DFT results

Crystal  Symmetry  Case  expt.  Theory  Remark  Result
SrPb4Se5  Immm  -  -  r2SCAN  -  lattice constant a 4.386 Å; lattice constant b 6.196 Å; lattice constant c 21.94 Å; density 7.304 g/cm³; mean distance to the nearest neighbour 3.093 Å; mean distance from Se to its 6 nearest neighbours 3.101 Å
K2TiTeO6  Fm-3m, no. 225  -  -  r2SCAN  -  lattice constant a 7.815 Å; density 4.866 g/cm³; mean distance to the nearest neighbour 2.100 Å
V5Ru  Cmmm, no. 65  -  -  r2SCAN  -  lattice constant a 4.230 Å; lattice constant b 8.945 Å; lattice constant c 4.167 Å; density 7.493 g/cm³; mean distance to the nearest neighbour 2.558 Å
Rb2HgGeSe4  I-42m, no. 121  -  -  r2SCAN  -  lattice constant a 8.308 Å; lattice constant c 6.993 Å; density 5.230 g/cm³; mean distance to the nearest neighbour 2.701 Å; mean distance from Rb to its 14 nearest neighbours 3.739 Å
CaPd2Sn  C2/m, no. 12  -  -  PBEsol  -  lattice constant a 7.913 Å; lattice constant b 4.566 Å; lattice constant c 5.250 Å; density 7.526 g/cm³; mean distance to the nearest neighbour 2.742 Å; mean distance from Sn to its 6 nearest neighbours 2.703 Å
Ba2LaRuO6  R-3, no. 148  uniaxially strained by +1% along [0001]  -  HSE06  not the ground state  lattice constant a 6.040 Å; lattice constant c 14.78 Å; density 6.512 g/cm³; mean distance to the nearest neighbour 2.153 Å; shortest distance from La to its first shell of neighbours 2.353 Å; longest distance from La to its first shell of neighbours 2.353 Å
Ti5Pd  P4/mmm, no. 123  -  -  PBEsol  -  lattice constant a 2.896 Å; lattice constant c 11.56 Å; density 5.921 g/cm³; mean distance to the nearest neighbour 2.790 Å
O3-NaCoO2  -  -2% (0001) biaxial strain  unstrained NaCoO2 (O3-type layered, R-3m): a = 2.886, c = 15.587 Å (300 K, hexagonal setting, synchrotron powder XRD)  PBEsol  -  lattice constant a 2.833 Å; lattice constant c 15.67 Å; density 5.212 g/cm³; mean distance to the nearest neighbour 2.009 Å; shortest distance from O to its first shell of neighbours 1.909 Å; longest distance from O to its first shell of neighbours 1.909 Å